Simulation summary

BiSbTe3 (R3m), sheet, 2 layers / PBE+D3 (remark: doubtful) / E_vac − E_VBM 4.9 eV
Ge₄P₂BrCl, nanosheet / DFT-PBE (remark: doubtful) / E_vac − E_VBM 5.3 eV
Nb₂W₂S₅Se₃ (No. 156), Se-site I (I_Se) (site 2 of 3), 1 out of 9 / DFT-r2SCAN (remark: doubtful) / D(E) averaged from about 0.4 eV below to about 0.4 eV above E_F 0.325 states/eV per atom
ordered WSe₁.₅S₀.₅ (No. 8), nanosheet, 2L / DFT-HSE06 (remark: doubtful) / electron affinity 3.9 eV
cobalt nickel silicide Co₂Ni₃Si₁₀ (No. 12), neutral vacancy on the Co sublattice (V_Co), 45-atom simulation cell, with respect to the elemental phases / PET-OMat-S (machine-learned potential) / energy of formation 2.8 eV
MnCuZn₂ intermetallic (No. 123) / SevenNet-l3i5 (machine-learned potential) / elastic modulus C44 43.50 GPa / ν_VRH 0.362 / longitudinal wave velocity of the polycrystalline aggregate 4.372 km s⁻¹ / shear sound speed (polycrystalline) 2.034 km s⁻¹ / elastic-constant Debye temperature T_D 288.4 K
cadmium mercury sulfide Cd₅HgS₆ (No. 156), neutral vacancy on the Cd sublattice (V_Cd) (site 4 of 5), calculated in a cell of 36 atoms / DFT-PBEsol (remark: doubtful) / cell spin magnetic moment 0.416 μ_B / highest spin magnetic moment among all atomic sites 0.048 μ_B
zinc-blende AlAs (F-43m) / DFT-r2SCAN / max. Γ phonon freq. (computed cell) 393.7 cm^-1
ordered Hf₀.₇₅Zr₀.₂₅O₂ (No. 38), Hf-site La (La_Hf) (site 2 of 2), 1 out of 6 / DFT-PBEsol / lattice parameter a 3.661 angstrom / lattice parameter b 7.256 angstrom / c lattice constant 10.50 angstrom / ⟨d_NN⟩ (dopant site, 4-fold coordination) 2.398 angstrom / volume change per atom 6.856 %
lanthanum yttrium oxide LaYO₃ (No. 10), neutral vacancy on the La sublattice (V_La), calculated in a cell of 30 atoms / DFT-r2SCAN / cell spin magnetic moment 1 μ_B / highest spin magnetic moment among all atomic sites 0.392 μ_B
InGa3O6 (R3), neutral Ga vacancy (site 2 of 3), 40-atom cell / DFT-PBEsol / cell spin magnetic moment 3 μ_B / highest spin magnetic moment among all atomic sites 0.321 μ_B
Bi-I, substitutional Sb impurity (Sb_Bi), Sb doping level: 12.5% / DFT-r2SCAN / lattice parameter a 4.507 angstrom / ⟨d_NN⟩ (dopant site, 6-fold coordination) 3.342 angstrom / volume change per atom -1.100 %
hafnium zirconium titanium oxide HfZr₂TiO₈ (No. 21), O-site N (N_O) (next to 1 Hf and 2 Zr), N doping level: 4.17% / DFT-PBEsol / cell spin magnetic moment 1 μ_B / highest spin magnetic moment among all atomic sites 0.472 μ_B
potassium rubidium palladium telluride KRb₃Pd₆Te₈ (No. 5) / DFT-PBE / mean atomic volume 33 Å³/atom
rosiaite (PbSb₂O₆), (112̄0) surface plane, film 10.8 angstroms in thickness / DFT-PBEsol / E_vac − E_VBM 7.3 eV
L10 FePd / BLYP / D(E) averaged from about 0.2 eV below to about 0.2 eV above E_F 0.641 states/eV per atom / Fermi velocity averaged over the Fermi surface 4.648 10⁵ m/s / spin polarization P close to the Fermi level -61.91 % / highest spin magnetic moment among all atomic sites 2.907 μ_B [experiment: ordered moment = 3.01 μB (for Fe, extrapolated from room temperature to 0 K, by neutron diffraction)]